First-principles data

delafossite CuGaO2 [R-3m] was studied in r2SCAN, where its length of lattice vector a equals 2.974 Å, its lattice parameter c equals 17.19 Å, its crystal density equals 6.251 g/cm³, its average nearest-neighbour interatomic distance equals 1.890 Å and its shortest interatomic distance involving Cu equals 1.856 Å. As measured, it has a = 2.977, c = 17.171 Å (delafossite) and a density of 6.034 g/cm³ (X-ray).

ordered Si₀.₅Sn₀.₅ [P6₃mc, no. 186] (-1.5% biaxial strain parallel to (0001)) was studied in r2SCAN, where its softest optical mode frequency at q = 0 (negative if unstable) equals 37.29 1/cm.

ordered HgS₀.₆Te₀.₄ [R3m, no. 160] was studied in r2SCAN (remark: without LO-TO splitting), where its ω_max(Γ) equals 268 1/cm.

CaAg4P2 [Cmmm] (-0.8% biaxial strain in the (001) plane) was studied in r2SCAN, where its cell volume per atom equals 18 Å³ per atom.

Ru5Pt [P-62m] was studied in r2SCAN, where its formation energy per atom equals 0.0 eV atom⁻¹.

Within mBEEF, InGa₅BAs₇ [R3m, no. 160] (remark: doubtful: it includes the strain energy of another functional's geometry) is found to have a formation energy per atom of -0.2 eV atom⁻¹.

LaBi2O4I [P4/mmm] was studied in r2SCAN, where its cell volume per atom equals 20 Å³ per atom. As measured, LaBi2O4I (P4/mmm) has a volume of 19.32 Å³/atom (diffraction).

NbWRuC₃ [Cm, no. 8] was studied in r²SCAN+SOC, where its mean density of states in a window of roughly ±0.2 eV centred on E_F equals 0.284 states/eV per atom.

Ti₄BN₃ [Pm3̄m, no. 221] was studied in HSE06 (remark: doubtful: it includes the strain energy of another functional's geometry), where its formation energy per atom equals -1.6 eV atom⁻¹.

Within r²SCAN0, MgSe [P4₂/mnm, no. 136] is found to have a theoretical band gap E_g of 4.7 eV. In the lab, MgSe (zinc blende, F-43m) shows a band gap of 4.05 eV (300 K).

Within vdW-DF, Pd₄Sn [Cmmm, no. 65] (remark: without LO-TO splitting) is found to have an ω_max(Γ) of 184 1/cm.

Within rVV10, CaN₂Cl₂ [C2/m, no. 12] (+1.6% biaxial strain parallel to (001)) (remark: without LO-TO splitting) is found to have an ω_max(Γ) of 2311 1/cm.